Calculations on CsYO<sub>2</sub> (space group #194) with r2SCANh yield a calculated bandgap energy of 4.11 eV. With HSE06 hybrid DFT, we obtain for CdV<sub>2</sub>O<sub>6</sub> (space group #12) a calculated bandgap energy of 4.29 eV. With r2SCAN meta-GGA, we obtain for TaRu7 (space group P-6m2) a calculated bandgap energy of 0.00 eV. Calculations on CuGeON (space group #26) with DD-r2SCANH with spin-orbit coupling yield a calculated bandgap energy of 2.77 eV. Calculations on La3YO6 (space group R-3) with PBE0 yield a calculated bandgap energy of 6.10 eV. With HSE06 hybrid DFT, we obtain for margarosanite (Ca<sub>2</sub>PbSi<sub>3</sub>O<sub>9</sub>) a calculated bandgap energy of 5.78 eV. Calculations on PaHfCo2 (space group I4/mmm) with r2SCAN meta-GGA yield a calculated bandgap energy of 0.00 eV. As measured, Cd0.25Zn0.75S (alloy, P63mc) has a band gap of 3.2 eV (film, optical absorption). Calculations on CdZn3S4 (space group Pmn21) with HSE06 hybrid DFT yield a calculated bandgap energy of 2.96 eV. Calculations on SrAgSF (space group #129) with HSE06 hybrid DFT yield a calculated bandgap energy of 2.28 eV. Calculations on Sc<sub>2</sub>SO<sub>6</sub> (space group #19) with DD-RSH-CAM yield a calculated bandgap energy of 6.75 eV. Calculations on Mg<sub>4</sub>Te<sub>3</sub>S (space group #25) with HSE06 hybrid DFT yield a calculated bandgap energy of 2.64 eV. With HSE06 hybrid DFT, we obtain for MgHgSe2 (space group Pmn21) a calculated bandgap energy of 1.32 eV. With DD-r2SCANH with spin-orbit coupling, we obtain for CaIn<sub>10</sub>O<sub>16</sub> (space group #160) a calculated bandgap energy of 3.27 eV. Calculations on Ti<sub>2</sub>SiO<sub>6</sub> (space group #162) with B3LYP yield a calculated bandgap energy of 3.07 eV. Calculations on Dy<sub>3</sub>CuSiS<sub>7</sub> (space group #173) with HSE06 hybrid DFT (remark: 4f levels left out) yield a calculated bandgap energy of 2.70 eV. Experimentally, TeO3 (R-3c) has a band gap of 3.1 eV (reanalysis of a published diffuse reflectance spectrum). With HSE06 hybrid DFT, we obtain for TeO3 (space group R-3c) a calculated bandgap energy of 3.08 eV. With PBE0, we obtain for Li<sub>2</sub>PbF<sub>6</sub> (space group #162) a calculated bandgap energy of 6.34 eV. With r2SCAN meta-GGA, we obtain for LiAg<sub>6</sub>F<sub>12</sub> (space group #2) a calculated bandgap energy of 0.14 eV. With an optimally tuned hybrid with spin-orbit coupling, we obtain for NbBO<sub>4</sub> (space group #141) a calculated bandgap energy of 4.73 eV. Calculations on ZnInAlSe<sub>4</sub> (space group #82) with r2SCAN meta-GGA yield a calculated bandgap energy of 1.97 eV. In experiments on InSe (R3m), the band gap is 1.35 eV (layered bulk crystal, polytype not specified, optical transmission). Calculations on gamma-InSe with HSE06 hybrid DFT yield a calculated bandgap energy of 1.15 eV. With DFT (PBEsol), we obtain for Ti<sub>3</sub>NbIn<sub>2</sub>N<sub>2</sub> (space group #156) a calculated bandgap energy of 0.00 eV. Calculations on NaCuTe (space group P4/nmm) with HSE06 hybrid DFT yield a calculated bandgap energy of 1.68 eV. Calculations on HfTeO<sub>5</sub> (space group #15) with HSE06 hybrid DFT yield a calculated bandgap energy of 3.96 eV. Calculations on CuTiPS5 (space group P-1) with HSE06 hybrid DFT yield a calculated bandgap energy of 1.43 eV. Experiment gives ThB6 (Pm-3m) a band gap of 0 eV (CaB6 type, a metal, no gap). Calculations on ThB<sub>6</sub> (space group #221) with r2SCAN meta-GGA yield a calculated bandgap energy of 0.00 eV. Calculations on Zr<sub>3</sub>NbC<sub>4</sub> (space group #221) with r2SCAN meta-GGA yield a calculated bandgap energy of 0.00 eV. Calculations on wolframite-type MnMoO<sub>4</sub> with HSE06 hybrid DFT yield a calculated bandgap energy of 2.26 eV. Calculations on Hf(SO<sub>4</sub>)<sub>2</sub> (space group #62) with DD-RSH-CAM with spin-orbit coupling yield a calculated bandgap energy of 8.46 eV. Calculations on NaAg<sub>2</sub>AsSe<sub>4</sub> (space group #121) with HSE06 hybrid DFT yield a calculated bandgap energy of 1.32 eV. With r2SCAN+rVV10, we obtain for Al<sub>3</sub>Si (space group #221) a calculated bandgap energy of 0.00 eV. Calculations on BaCa<sub>3</sub>La<sub>2</sub>Sb<sub>2</sub>O<sub>12</sub> (space group #1) with r2SCANh yield a calculated bandgap energy of 5.59 eV.